B3PW91 run on ordered BaTe0.25Se0.75 (R-3m) finished: theoretical band gap = 2.90 eV
HLE17 run on PbZn4SeTe4 (I4/mmm) finished: theoretical band gap = 0.00 eV
TM run on NbAu5 (Cmmm), -2.4% [001] uniaxial strain finished: theoretical band gap = 0.00 eV
HSE06+D3 run on BTe (P-3m1) (remark: doubtful: two programs disagree under rVV10) finished: theoretical band gap = 2.37 eV
DFT (r2SCAN) run on Cs2KLaCl6 (Fm-3m) finished: theoretical band gap = 5.47 eV
optB86b-vdW run on Ba3Sc3Ge2SbO14 (P321) finished: theoretical band gap = 3.54 eV
r2SCAN0 run on Zr2N2O (I4/mmm), +1.6% biaxial strain in (001), no Poisson relaxation finished: theoretical band gap = 3.66 eV
hybrid DFT (HSE06) run on BaPd2Al3 (P6/mmm), constrained to the BaCu2Al3 lattice finished: theoretical band gap = 0.00 eV
GW (G0W0@r2SCAN) run on ordered Ge0.2Si0.8 (I-4m2), at p = 1.5 GPa finished: theoretical band gap = 1.12 eV [expt.: Ge0.2Si0.8 (alloy, amorphous): optical gap 1.62 eV (film, hydrogenated (a-Si1-xGex:H), glow discharge)]
DFT (PBEsol) run on LiSrAs (P6_3/mmc) finished: theoretical band gap = 1.06 eV
GW (G0W0@r2SCAN) run on ordered Sr0.5Ca0.5O (P4/mmm) finished: theoretical band gap = 5.61 eV
HSE06+D3(BJ) run on SiC (Cmmm), at p = 8 GPa finished: theoretical band gap = 0.00 eV [expt.: SiC (4H, P63mc) at ambient pressure: band gap 3.26 eV (below 5 K)]
DFT (PBEsol) run on ordered AlSb0.25P0.75 (Amm2) finished: theoretical band gap = 0.30 eV
PBEsol+D3 run on CaAu2AgZn2 (P-3m1) finished: theoretical band gap = 0.00 eV
Hartree-Fock run on HgSb2Se2Cl2 (C2/m), under biaxial strain of +0.8% in the (001) plane finished: theoretical band gap = 5.35 eV
DFT (PBEsol) run on Mg2Y3Sc (P4/mmm), -1.5% [100] uniaxial strain finished: theoretical band gap = 0.00 eV
DFT (r2SCAN) run on TlMgGaCl6 (P312), constrained to the TlMgInCl6 lattice finished: theoretical band gap = 3.75 eV
DD-r2SCANH run on IrInS (Pmn21) finished: theoretical band gap = 0.83 eV
DFT (PBEsol) run on In5GaP4As2 (P1) finished: theoretical band gap = 0.33 eV
PBEsol+D3(BJ) run on Ag2CdGeS4 (I-42m), -2% [100] uniaxial strain finished: theoretical band gap = 0.53 eV [expt.: unstrained Ag2CdGeS4 (Pna21): band gap 2.32 eV (UV/vis/NIR diffuse reflectance)]
hybrid DFT (HSE06) run on Al2BP3 (I-4m2) finished: theoretical band gap = 1.67 eV
evGW0@r2SCAN run on Sr2Ca4Te5Se (C2/m) finished: theoretical band gap = 3.12 eV
DFT (r2SCAN) run on Pd2CuSn (I4/mmm), -4.5% biaxial strain in (010), no Poisson relaxation finished: theoretical band gap = 0.00 eV
DD-RSH-CAM run on CdHgZn3S5 (Imm2) finished: theoretical band gap = 2.63 eV
hybrid DFT (HSE06) run on MgTiN2 (R-3m), at p = 1.5 GPa finished: theoretical band gap = 1.29 eV
hybrid DFT (HSE06) run on V3Cu (Cmmm), at 20 GPa finished: theoretical band gap = 0.00 eV
hybrid DFT (HSE06) run on AgTlS (P-6m2) finished: theoretical band gap = 0.44 eV
hybrid DFT (HSE06) run on Cd3Hg3S2Se4 (P3m1) finished: theoretical band gap = 0.61 eV
hybrid DFT (HSE06) run on La4Pt4MgCd (C2/m) finished: theoretical band gap = 0.00 eV
TASK run on CaWO4 (P2/c), under biaxial strain of +0.8% in the (100) plane finished: theoretical band gap = 4.31 eV
hybrid DFT (HSE06) run on HfAg2 (P4/nmm) finished: theoretical band gap = 0.00 eV
HISS run on CO2 (R-3c), at p = 3 GPa finished: theoretical band gap = 9.78 eV